Calculated properties

Ag2Al2Se3Te [C2] | r²SCAN (remark: doubtful: two programs disagree under PBEsol) | volume: 26.1 Å³ per atom
Al1 Ga1 In2 P4 [P3m1] | LDA | volume: 22.3 Å³ per atom
ZnAlPS [R3m], -1% biaxial strain in the (10-10) plane | r²SCAN | volume: 19.7 Å³ per atom
ε-indium(III) sulfide | r²SCAN | volume: 22.3 Å³ per atom [lab value: volume 21.83 Å³/atom (diffraction)]
ordered Si$_{0.5}$Ge$_{0.375}$Sn$_{0.125}$ [P3m1, trigonal] | HSE06 | volume: 22.8 Å³ per atom
Y$_2$TeH$_4$ [R$\bar{3}$m, rhombohedral] | MACE-MPA-0 (machine-learned potential) | volume: 14.0 Å³ per atom
MoBr$_6$ [R$\bar{3}$, rhombohedral] | r²SCAN+rVV10 | volume: 28.5 Å³ per atom
WC-type niobium nitride [P$\bar{6}$m2, hexagonal] | TM | volume: 10.8 Å³ per atom [lab value: volume 10.44 Å³/atom (diffraction)]
BiGaS$_2$ [P2/c, monoclinic] | OFR2 | volume: 22.2 Å³ per atom
Fr2RbBiH3F3 [Fmm2] | N12 | volume: 24.1 Å³ per atom
GeSnS4 [I-4] | r²SCAN | volume: 26.4 Å³ per atom
CsLiZnS2 [I-4m2] | PBEsol+D3(BJ) | volume: 21.1 Å³ per atom